germanium(II) selenide (GeSe), sheet / PBEsol / calculated smallest direct gap: 0.857 eV
MgSnO2 [P2_1/m, no. 11], +2.4% shear, axes [001] and [010] / HSE06@PBE / calculated smallest direct gap: 3.144 eV
carborundum (SiC) [P6_3mc, no. 186], initial structure: P63mc, variant 1 / LDA / calculated smallest direct gap: 3.034 eV; vs experimental value: SiC (3C, F-43m): smallest direct gap 6.0 eV (298 K)
InAlAsSb [Pmm2, no. 25] / HSE06 / calculated smallest direct gap: 0.665 eV
SnPtS2Se2, sheet / rVV10 / calculated smallest direct gap: 1.343 eV
AlBN2 [P-4m2, no. 115], +1.2% shear, axes [100] and [001] / HSE06 / calculated smallest direct gap: 4.397 eV
ScInSi2O7 [C2, no. 5] / r²SCAN+rVV10 / calculated smallest direct gap: 4.240 eV
K2TaNbO6 [Amm2] / HSE06@PBE / calculated smallest direct gap: 3.828 eV
Na2TaNbO6 [Fm-3m], at 12 GPa / r2SCAN / calculated smallest direct gap: 2.522 eV
Ti5SiN8 [R-3m, no. 166] / PBE / calculated smallest direct gap: 0.654 eV
Zr3S5Te, sheet / GLLB-SC / calculated smallest direct gap: 0.660 eV
MoSe2, sheet, +1.2% uniaxial strain in its plane, at right angles to a shortest lattice vector / PBEsol / calculated smallest direct gap: 1.523 eV
Ga4N3Cl3, sheet / PBEsol / calculated smallest direct gap: 2.556 eV
wurtzite indium monoantimonide, (0001) plane strained biaxially by -1.6% / PBEsol0 / calculated smallest direct gap: 0.626 eV; vs experimental value: unstrained InSb (sphalerite, F-43m): band gap 0.17 eV (300 K, direct)
InAlPAs [Pmm2], +1% uniaxial strain along [001] / GW (G0W0 from PBE) / calculated smallest direct gap: 1.778 eV
SnMoS4 [P-6m2, no. 187] / PBE0@PBE / calculated smallest direct gap: 2.224 eV
Ga6Al2NP7 [Pm, no. 6], (100) plane strained biaxially by -0.8% / PBE+D3(BJ) / calculated smallest direct gap: 0.723 eV
Al2BiBr [Cm] / HSE06@PBE (remark: doubtful: the step to a band edge, which was taken from another method's bands, may not hold here) / calculated smallest direct gap: 0.581 eV
WMoSe3Te [P3m1, no. 156] / HSE06 / calculated smallest direct gap: 1.881 eV
HfSi2C3 [Cmc2_1, no. 36] / PBEsol (remark: doubtful: the gap is so narrow that the bands may be crossed or inverted) / calculated smallest direct gap: 0.036 eV
In2AlAs3 [P3m1, no. 156], -3% [1-100] uniaxial strain, lateral dimensions fixed / HSE03 / calculated smallest direct gap: 0.907 eV
PbHgSSe [P3m1, no. 156] / HSE06 / calculated smallest direct gap: 1.319 eV
GaTe [P63mc] / PBE+D3 (remark: doubtful: the gap is so narrow that the bands may be crossed or inverted) / calculated smallest direct gap: 0.473 eV; vs experimental value: GaTe (P63/mmc): smallest direct gap 1.45 eV (film, optical transmission)
BiSb3S6, sheet / PBE0@PBE / calculated smallest direct gap: 2.966 eV
CdZn2SeTe2 [Cm, no. 8], (010) plane strained biaxially by +2.4% / PBE0@PBE / calculated smallest direct gap: 1.871 eV
tin(IV) oxide (SnO2) [P3_221, no. 154], P = 8 GPa / r2SCAN / calculated smallest direct gap: 1.409 eV; vs experimental value: SnO2 (tetragonal, P42/mnm) at ambient pressure: band gap 3.6 eV
anatase-type ZrO2 [I41/amd] / r2SCAN / calculated smallest direct gap: 4.739 eV; vs experimental value: ZrO2 (monoclinic, P21/c): smallest direct gap 5.3 eV (electron energy loss spectroscopy)
Pb2ZnI6 [P3m1, no. 156], in the unit cell of Pb2CdI6 / HSE06@PBE / calculated smallest direct gap: 2.304 eV
InGaP2 [Pmn2_1, no. 31] / GW (G0W0 from PBE) / calculated smallest direct gap: 1.426 eV; vs experimental value: Ga0.5In0.5P (alloy, F-43m): band gap 1.85 eV (direct)
GeSi5 [Imm2, no. 44] / r2SCAN / calculated smallest direct gap: 1.260 eV
InAgBr2 [R3m, no. 160], P = 3 GPa / PBEsol / calculated smallest direct gap: 0.997 eV
HfSnSe4 [C2/m, no. 12], (100) biaxial strain, ε_∥ = +3.6%, ε_⊥ = 0 / r²SCAN+rVV10 / calculated smallest direct gap: 0.812 eV